SiC in Imm2, neutral vacancy on the C sublattice (V(C)) (site 2 of 3), silicon-rich, 30 atoms/cell by DFT-PBE -> E_f 2.6 eV
GaAlO3(11-20) surface in R3c, t_film = 9.8 Å by HSE06@PBE -> calculated band gap 4.0 eV; vs observed: GaAlO3 (alloy, R-3c): band gap 6.45 eV (film, XPS energy-loss onset)
ZrV2 in I4_1/amd, Hf on the Zr site (Hf(Zr)), biaxial ε∥ = +2.4% on (001), doping level 1/8 by DFT-r2SCAN -> substitution energy E_sub -0.2 eV
Hf3N4 in I-43d, neutral N vacancy, 28-atom cell, N-rich by DFT-PBEsol -> E_f 4.4 eV